First-principles data

Mn7C3 [Pnma] by DFT-r2SCAN → logarithmic derivative of the magnetic moment with respect to volume 1.53, bulk modulus 110 GPa
Cu4O(PO4)2 [P-1] by DFT-r2SCAN → logarithmic derivative of the magnetic moment with respect to volume 0.04, bulk modulus 70.4 GPa
Mg3FeRh4 [Pmmm] by DFT-r2SCAN → logarithmic derivative of the magnetic moment with respect to volume 0.55, bulk modulus 143 GPa
ZrMnPt6 [P4/mmm] by DFT-r2SCAN → logarithmic derivative of the magnetic moment with respect to volume 0.38, bulk modulus 231 GPa
Ca2RhTiO6 [P21/c] by DFT-r2SCAN → logarithmic derivative of the magnetic moment with respect to volume 0.16, bulk modulus 191 GPa
Ti2Si [P63/mmc] by DFT-r2SCAN → logarithmic derivative of the magnetic moment with respect to volume 7.26, bulk modulus 147 GPa
Cr2SbTe6 [P-31m] by r²SCAN+rVV10 → logarithmic derivative of the magnetic moment with respect to volume 0.71, bulk modulus 47.5 GPa
Ca2La3Bi3 [P6_3/mcm] by r²SCAN+rVV10 → logarithmic derivative of the magnetic moment with respect to volume 0.73, bulk modulus 46.3 GPa
Mn2Co3Ge [Cmmm] by DFT-r2SCAN → logarithmic derivative of the magnetic moment with respect to volume 0.74, bulk modulus 178 GPa
Pd3Pt12Zn [P4/mmm] by DFT-r2SCAN → logarithmic derivative of the magnetic moment with respect to volume 8.29, bulk modulus 245 GPa
EuCd2As2 [P-3m1] by r²SCAN+rVV10 → logarithmic derivative of the magnetic moment with respect to volume 0.01, bulk modulus 57.0 GPa; vs experiment: bulk modulus = 60 GPa (powder, room-temperature synchrotron XRD in neon to 34.6 GPa)
Ba6MgIn [I4/mmm] by DFT-r2SCAN → logarithmic derivative of the magnetic moment with respect to volume 0.14, bulk modulus 12.0 GPa